Calculated properties

[GGA-PBE] TiSiGe (space group F222, No. 22), (110) face, d_slab = 8.5 Å: average nearest-neighbor distance ⟨dNN⟩ = 2.549 angstrom, slab thickness between the outermost nuclei = 7.621 angstrom, shortest interatomic distance = 2.503 angstrom
[RPBE] LaYNb2O8 (space group C2), neutral O interstitial, 24-atom cell, from the pure elements (remark: doubtful: it includes the strain energy of another functional's geometry): E_f = 2.0 eV
[GGA-PBEsol] marcasite-type CrSb2, (010) face, d_slab = 13.5 Å: N(E) within ~0.2 eV of EF = 0.769 states/eV per atom, electron spin polarization in an energy window around EF = 11.47 %, max. atomic spin moment ms = 3.296 μ_B
[DFT-LDA] rock-salt ScN (space group Fm-3m, No. 225): V/N = 11 Å3/atom; vs observed: volume = 10.94 Å³/atom (diffraction)
[GGA-PBE] ZnCdMg2O4 (space group P4mm, No. 99), P-on-O substitution (PO) (next to 1 Cd, 1 Mg and 4 Zn), 1-in-16 replacement: substitution energy = 4.0 eV
[MACE-MPA-0 (machine-learned potential)] ZrSiC2 (space group P3m1, No. 156), neutral Si-on-Zr antisite (SiZr) (site 3 of 3), 36-atom supercell, elemental reference states: E_f = -0.7 eV
[vdW-DF-cx] Ga3PdLa (space group I-4m2, No. 119), (100) face, d_slab = 8.5 Å (remark: doubtful: it includes the strain energy of another functional's geometry): surface energy σ = 1.3 J/m2
[GGA-PBE] beta1-ZnNi: unit-cell edge length a = 2.716 angstrom, c = 3.280 angstrom, density ρ = 8.512 g/cm^3, average nearest-neighbor distance ⟨dNN⟩ = 2.526 angstrom, shortest interatomic distance = 2.526 angstrom; vs observed: a = 2.73, c = 3.19 Å (L1_0)